We ran GGA-PBE on Al3P2As [P3m1] (+1.6% biaxial strain in the (0001) plane) and found that its static dielectric constant κ is 11.0.
When Mg2OsH6 [#225] (-1.5% biaxial strain in the (111) plane) is calculated with GGA-PBEsol, the static dielectric constant κ is 15.4.
When Li4CaSe2I2 [#123] is calculated with GGA-PBEsol, the static dielectric constant κ is 11.3.
When MgO (+2.4% biaxial strain in the (001) plane) is calculated with GGA-PBE, the static dielectric constant κ is 12.8. In the lab, unstrained MgO (cubic, Fm-3m) shows a static permittivity of 9.65 (298 K).
We ran GGA-PBEsol on SrBa2F6 [P-3m1] and found that its static dielectric constant κ is 8.4.
When Zn2SnGeO6 [#146] is calculated with GGA-PBE (remark: doubtful), the static dielectric constant κ is 18.7.
When ordered Sn0.75Si0.25O2 [#65] (+1% uniaxial strain along [001]) is calculated with GGA-PBE (remark: doubtful), the static dielectric constant κ is 14.1.
When Ba2ZrTiO6 [#99] (started as Cm) is calculated with GGA-PBE, the static dielectric constant κ is 74.1.
When CsO3Cl [R3m] (+0.75% biaxial strain in the (11-20) plane) is calculated with GGA-PBE, the static dielectric constant κ is 6.6.
When 4H-SiC [P63mc] (-2.4% uniaxial strain along [0001], other dimensions held) is calculated with GGA-PBEsol, the static dielectric constant κ is 10.5. As measured, unstrained SiC (4H, P63mc) has a static permittivity of 9.7 (300 K).
When anhydrite (CaSO4) [Cmcm] (-4.5% biaxial strain in the (010) plane, other dimensions held) is calculated with GGA-PBEsol, the static dielectric constant κ is 6.6. In experiments on unstrained CaSO4 (anhydrite, Cmcm), the static permittivity is 6.3.
When LiPSe2 [#9] (on the lattice of LiAsSe2) is calculated with GGA-PBE (remark: doubtful), the static dielectric constant κ is 13.5.
We ran LDA on Ba2HfPbO6 [#123] (remark: doubtful) and found that its static dielectric constant κ is 49.0.
We ran GGA-PBE on rutile GeO2 [P42/mnm] (started as rutile) (remark: doubtful) and found that its static dielectric constant κ is 15.3. In experiments on it, the static permittivity is 14.5 (single crystal, in the basal plane, infrared reflectance).
We ran GGA-PBEsol on HfSnO4 [#14] (+2% uniaxial strain along [001]) and found that its static dielectric constant κ is 18.7.
We ran GGA-PBEsol on Mg4GeSiO8 [#156] and found that its static dielectric constant κ is 8.1.
We ran GGA-PBE on quartz (SiO2) [#154] (+2% uniaxial strain along [0001]) and found that its static dielectric constant κ is 4.6. Experiment gives unstrained SiO2 (quartz, P3121) a static permittivity of 4.5 (approximate).
We ran GGA-PBE on LiI [#225] and found that its static dielectric constant κ is 21.7. Experiment gives it a static permittivity of 16.85.
When tetragonal LaOCl [#129] is calculated with r²SCAN, the static dielectric constant κ is 15.2. When LaOCl (P4/nmm) is measured, the static permittivity is 10.8 (nanostructure, along c).
When rock-salt RbBr [Fm-3m] (+3% biaxial strain in the (110) plane, other dimensions held) is calculated with GGA-PBEsol, the static dielectric constant κ is 6.0. Experimentally, unstrained RbBr (Fm-3m) has a static permittivity of 4.9 (infrared reflectivity oscillator fit).
When CsNaSe [P4/nmm] is calculated with GGA-PBE, the static dielectric constant κ is 9.6.
We ran GGA-PBEsol on MgZn3O4 [Amm2] (-3.6% uniaxial strain along [010], other dimensions held) (remark: doubtful) and found that its static dielectric constant κ is 8.3.
We ran revPBE on hexagonal La2O3 and found that its static dielectric constant κ is 34.9. In experiments on it, the static permittivity is 30 (hexagonal).
We ran GGA-PBE on ordered Sn0.75Si0.25C [#215] (-2.4% biaxial strain in the (001) plane) and found that its static dielectric constant κ is 13.2.